Calculated properties

Be2Zn2Se3S (Cm)
functional: PET-MAD-S 1.6+D3(BJ) (machine-learned potential)
volume per atom: 18.7 A^3/atom

Zn6S3Se2Te (P3m1), +0.75% biaxial strain in the (0001) plane
functional: DFT-HSE06
volume per atom: 22.7 A^3/atom

NaGeO₆I (P312), (0001) plane strained biaxially by -3%
functional: PET-OMat-S (machine-learned potential)
volume per atom: 12.7 A^3/atom

O (Cmcm)
functional: vdW-DF-cx
volume per atom: 11.8 A^3/atom

SrTiSi₂O₇ (Cmcm), uniaxially strained by +1.5% along [001]
functional: DFT-HSE06
volume per atom: 12.6 A^3/atom

TeICl (P1)
functional: r²SCAN+D3(BJ)
volume per atom: 35.4 A^3/atom

Au₃In (Pm3̄m)
functional: DFT-r2SCAN
volume per atom: 18.4 A^3/atom
measured: Au3In (Pmmn): volume 17.98 Å³/atom (diffraction)

ZnPSe₂S (P1̄)
functional: HSE06+D3(BJ)
volume per atom: 20.7 A^3/atom